Simulation summary

La3ThO5N (P21/m) by DFT-r2SCAN → formation energy -3.38 eV/atom
tetragonal Ba4O9Ti2 (P4/mmm) by r2SCAN+U+rVV10 → formation energy -3.11 eV/atom
trigonal CdI4Sn (P-3m1) by r2SCAN+rVV10 → formation energy -0.61 eV/atom
trigonal CuSbTe (P-3m1), (10-11) face by DFT-r2SCAN → work function 4.91 eV
rhombohedral GeScTe3 (R-3) by r2SCAN+D4 → net magnetic moment 0.00 μB/atom
tetragonal Fe2Ga5NbNi8 (P4/mmm), (110) face by DFT-r2SCAN → adsorption energy of whole NH3 in r2SCAN -1.46 eV
tetragonal La2Pd5Si2 (P4/mmm), (113) face by DFT-r2SCAN → work function 3.71 eV
InSnF7 (P21) by evGW0 → calculated band gap 8.12 eV
Hg5Cd5Te2S8 (I-4) by r2SCAN+rVV10 → formation energy -0.46 eV/atom
orthorhombic GaLa2Se (Cmcm) by DFT-PBEsol → calculated band gap 0.00 eV
cubic Al2CCr3 (P4_132) by DFT-HSE06 → net magnetic moment 0.44 μB/atom
cubic Pd16Si7Ti6 (Fm-3m) by DFT-r2SCAN → net magnetic moment 0.00 μB/atom
orthorhombic PdSeSi (Pca2_1), (010) face by r2SCAN+rVV10 → surface energy 0.71 J/m2
ilmenite-type calcium stannate by B3LYP → formation energy -2.38 eV/atom
CaLaNiTaO6 (Pc) by r2SCAN+U → largest atomic moment 1.71 μB, magnetisation 0.00 T, lead of parallel spins over the best other order -7 meV per magnetic atom
monoclinic FeLi3Mg2O6 (C2/m) by r2SCAN+U → bulk modulus 114 GPa
orthorhombic Al2BeO6Si (Pna2_1), compare: mixture by DFT (LDA) → volume in LDA 7.91 Å³ per atom, formation energy in LDA -3.268 eV per atom
clinopyroxene cobalt metagermanate by r2SCAN+U → density 5.38 g/cm³, energy above competing phases 12 meV/atom
hexagonal Ga2LiSbSe2 (P6_3mc) by DFT-HSE06 → calculated least direct gap 2.00 eV
orthorhombic PdTe4 (Pmna) by r2SCAN+rVV10 → exfoliation energy 28.0 meV/Å², exfoliation energy without the dispersion term 10.0 meV/Å²
trigonal F48Mn16Sr7Zn (P31m) by HSE06, of the electrons alone, at long wavelengths → refractive index 1.442, birefringence 0.039
rutile molybdenum dioxide (P4_2/mnm) by r2SCAN+U → shear modulus 100 GPa, Young's modulus 263 GPa
triclinic Cu10MnO16P4Pd (P1) by DFT-r2SCAN → net magnetic moment 0.00 μB/atom
Ho4Ag2O7 (C2/m) by DFT-r2SCAN → density 8.07 g/cm³
MgNiSiO4 (Pnma) by r2SCAN+U → bulk modulus 143 GPa
cubic silver arsenate (P-43n) by DFT-r2SCAN → net magnetic moment 0.00 μB/atom
MnAl2 (C2/c) by DFT-r2SCAN → root-mean-square Fermi velocity 3.82 10⁵ m/s, plasma frequency along a 3.03 eV, plasma frequency along b 2.28 eV, plasma frequency along c 3.21 eV
La2TiO5 (Pnma) by DFT-HSE06 → volume 15.4 Å³/atom; vs measured: volume 15.47 Å³/atom (diffraction)
orthorhombic BaSe3Si (Pnma), (001) face by DFT-r2SCAN → surface energy 0.29 J/m2
MgCu2-type Al2Sr (Fd-3m) by DFT-r2SCAN → shear modulus 40 GPa, Young's modulus 96 GPa
D019 lanthanum trialuminide by DFT-r2SCAN → net magnetic moment 0.00 μB/atom
triclinic GdHf6O16Pa (P1) by DFT-r2SCAN (remark: the magnetic order is undecided) → net magnetic moment 0.29 μB/atom